Simulation summary

Crystal & Symmetry & System & Functional & Remark & Result & observed \\
\hline
carbon & Fd$\bar{3}$m & sheared by +2.25% between the [001] and [110] axes & N12 & - & energy relative to the unstrained cell 4.836 meV/atom; shear stress 12.50 GPa & - \\
Zr$_{2}$NbSb & Ama2 & - & optB88-vdW & doubtful: it includes the strain energy of another functional's geometry & formation energy -0.31 eV per atom & - \\
lutetium orthotantalate & P2/c & - & BEEF-vdW & without LO-TO splitting & highest zone-center phonon frequency 791 cm⁻¹ & - \\
W$_{3}$Fe & Cmmm & - & r2SCAN & - & formation energy 0.12 eV per atom & - \\
LaCeY$_{6}$Ag$_{4}$ & I4/mmm & - & LDA & - & theoretical band gap 0.00 eV & - \\
RbSrCO$_{3}$F & P$\bar{6}$m2 & - & MS0 & - & volume 16.9 Å³ per atom & volume = 16.65 Å³/atom (293 K, diffraction) \\
Eu$_{2}$O$_{2}$Se & P$\bar{3}$m1 & -2% strain applied along the [11$\bar{2}$0] axis & HSE06 & - & net magnetic moment 2.40 μB per atom & - \\
HgZn3SeTe3 & Amm2 & - & HSE06 & - & theoretical band gap 0.93 eV & - \\
Al$_{3}$BP$_{4}$ & P$\bar{4}$m2 & - & MS0 & - & volume 18.2 Å³ per atom & - \\
InS & Fmm2 & - & HSE06+D3 & without LO-TO splitting & highest zone-center phonon frequency 298 cm⁻¹ & InS (Pnnm): highest zone-centre phonon = 317.6 cm⁻¹ (single crystal, 300 K, Raman scattering) \\
PbSn$_{4}$SeTe$_{4}$ & I4mm & +3% biaxial strain parallel to (100) & HSE06 & - & volume 33.4 Å³ per atom & - \\
carborundum & P$\bar{6}$m2 & - & GW (G0W0@r2SCAN) & - & theoretical smallest direct gap 2.808 eV & SiC (cubic, F-43m): smallest direct gap = 6.0 eV (300 K) \\